Calculated properties

DFT-PBE gives NaCl-type calcium selenide (remark: without LO-TO splitting) a maximum zone-center phonon frequency (no LO-TO splitting) of 172 cm-1. Measurements on it find a highest zone-centre phonon of 168 cm⁻¹ (single crystal, infrared reflection).